Calculated properties

Calculations on NaSrIn3P4 (P-43m) (+3% biaxial strain in the (001) plane) with r²SCAN yield a crystal density of 3.751 g cm⁻³, an average distance from each atom to its closest neighbor of 2.681 angstrom, a shortest Na–neighbor distance in the first coordination shell of 2.622 angstrom, a maximum distance from Na to its first-shell neighbors of 2.622 angstrom and a strain perpendicular to the (001) plane of -3.047 %.
With DFT-LDA, we obtain for HfZrO₄ (I4̄2m, no. 121) a crystal density of 8.654 g cm⁻³, an average distance from each atom to its closest neighbor of 2.057 angstrom, a unit-cell parameter a of 5.013 angstrom and a length of lattice vector c of 20.38 angstrom.
With PBE+D3(BJ), we obtain for PtTeSe (P3m1, no. 156) a crystal density of 10.25 g cm⁻³, an average distance from each atom to its closest neighbor of 2.609 angstrom, a unit-cell parameter a of 3.919 angstrom, a length of lattice vector c of 4.892 angstrom and an average Pt-site bond length (6 nearest neighbors) of 2.620 angstrom.
Calculations on SbGaAl2N4 (Pm) with GGA-PBEsol yield a crystal density of 5.033 g cm⁻³, an average distance from each atom to its closest neighbor of 1.938 angstrom, a unit-cell parameter a of 5.425 angstrom, a lattice constant b of 3.215 angstrom, a length of lattice vector c of 5.719 angstrom and a β angle of the conventional unit cell of 94.37 °.
Calculations on Ca3NP (Pm-3m) with GGA-PBEsol yield a crystal density of 2.694 g cm⁻³, an average distance from each atom to its closest neighbor of 2.528 angstrom, a unit-cell parameter a of 4.670 angstrom and an average Ca-site bond length (2 nearest neighbors) of 2.335 angstrom. In the lab, Ca3NP (Pm-3m) shows a = 4.73 Å (diffraction).
Calculations on Na₂SnMoO₆ (R3̄, no. 148) with GGA-PBEsol yield a crystal density of 5.052 g cm⁻³, an average distance from each atom to its closest neighbor of 2.012 angstrom, a unit-cell parameter a of 5.483 angstrom, a length of lattice vector c of 13.51 angstrom and an average Sn-site bond length (3 nearest neighbors) of 2.052 angstrom.
Calculations on CaSbBr (Fdd2) with GGA-PBEsol yield a crystal density of 4.454 g cm⁻³, an average distance from each atom to its closest neighbor of 2.916 angstrom, a unit-cell parameter a of 3.770 angstrom, a lattice constant b of 11.47 angstrom, a length of lattice vector c of 16.68 angstrom and an average Ca-site bond length (8 nearest neighbors) of 3.272 angstrom.
Calculations on CsKWF6 (F-43m) with DFT-LDA yield a crystal density of 5.144 g cm⁻³, an average distance from each atom to its closest neighbor of 2.191 angstrom, a unit-cell parameter a of 8.465 angstrom and an average W-site bond length (6 nearest neighbors) of 1.960 angstrom.
Calculations on Tl3IrF6 (Fm-3m) with GGA-PBE yield a crystal density of 7.648 g cm⁻³, an average distance from each atom to its closest neighbor of 2.337 angstrom, a unit-cell parameter a of 9.277 angstrom and an average Ir-site bond length (6 nearest neighbors) of 2.024 angstrom.
Calculations on In₃AsSb₂ (Imm2, no. 44) with GGA-PBE yield a crystal density of 5.379 g cm⁻³, an average distance from each atom to its closest neighbor of 2.749 angstrom, a unit-cell parameter a of 4.593 angstrom, a lattice constant b of 13.77 angstrom, a length of lattice vector c of 6.474 angstrom and an average In-site bond length (4 nearest neighbors) of 2.811 angstrom.
Calculations on In₂Ag₄Cl₅Br (P3m1, no. 156) with GGA-PBE yield a crystal density of 3.916 g cm⁻³, an average distance from each atom to its closest neighbor of 2.723 angstrom, a unit-cell parameter a of 4.371 angstrom, a length of lattice vector c of 23.54 angstrom and an average distance from the In site to its first coordination shell of 3.074 angstrom.
Calculations on InAlSb₂ (P4̄m2, no. 115) with GGA-PBEsol yield a crystal density of 5.024 g cm⁻³, an average distance from each atom to its closest neighbor of 2.717 angstrom, a unit-cell parameter a of 4.483 angstrom and an average Al-site bond length (4 nearest neighbors) of 2.687 angstrom.
Calculations on In₃GaAs₃Sb (Pmm2, no. 25) with GGA-PBEsol yield a crystal density of 5.606 g cm⁻³, an average distance from each atom to its closest neighbor of 2.582 angstrom, a unit-cell parameter a of 4.299 angstrom, a lattice constant b of 8.644 angstrom, a length of lattice vector c of 6.063 angstrom and an average As-site bond length (4 nearest neighbors) of 2.596 angstrom.
With GGA-PBEsol, we obtain for Ga₃Al₂N₂Sb₃ (Imm2, no. 44) a crystal density of 5.435 g cm⁻³, an average distance from each atom to its closest neighbor of 2.160 angstrom, a unit-cell parameter a of 3.794 angstrom, a lattice constant b of 19.23 angstrom, a length of lattice vector c of 5.498 angstrom and an average N-site bond length (4 nearest neighbors) of 2.026 angstrom.
With r²SCAN, we obtain for SrAl₂NbO₆ (I4̄2m, no. 121) a crystal density of 5.494 g cm⁻³, an average distance from each atom to its closest neighbor of 1.979 angstrom, a unit-cell parameter a of 5.136 angstrom, a length of lattice vector c of 7.572 angstrom and an average Nb-site bond length (4 nearest neighbors) of 2.090 angstrom.
With r²SCAN, we obtain for Ge₂C₃ (R3̄m, no. 166) a crystal density of 5.529 g cm⁻³, an average distance from each atom to its closest neighbor of 1.769 angstrom, a unit-cell parameter a of 3.129 angstrom, a length of lattice vector c of 38.52 angstrom and an average C-site bond length (4 nearest neighbors) of 1.860 angstrom.